rhombohedral graphite (C) (R-3m): theory against experiment

Lattice constant c: calculated: rVV10 10.12 Å; rev-vdW-DF2 9.944 Å; r2SCAN+rVV10 10.03 Å | experiment: 10.072 Å (rhombohedral graphite); 10.06 Å (graphite, rhombohedral); 10.062 Å (rhombohedral graphite)
Volume: calculated: SCAN+rVV10 8.732 Å³/atom; vdW-DF3-opt2 8.655 Å³/atom; vdW-DF-cx 8.56 Å³/atom; vdW-DF3-opt1 8.609 Å³/atom; r2SCAN+rVV10 8.738 Å³/atom; GFN1-xTB (tight binding) 8.552 Å³/atom; r2SCAN+D3 8.81 Å³/atom; rVV10 8.915 Å³/atom; vdW-DF-C09 8.522 Å³/atom; r2SCAN+D4 8.82 Å³/atom; vdW-DF 8.771 Å³/atom; optPBE-vdW 9.038 Å³/atom; DFT-LDA 8.59 Å³/atom; vdW-DF2 9.348 Å³/atom | experiment: 8.74 Å³/atom (diffraction)
Lattice constant a: calculated: rVV10 2.47 Å; rev-vdW-DF2 2.466 Å; r2SCAN+rVV10 2.457 Å | experiment: 2.456 Å (rhombohedral graphite); 2.46 Å (graphite, rhombohedral (β), hexagonal axes)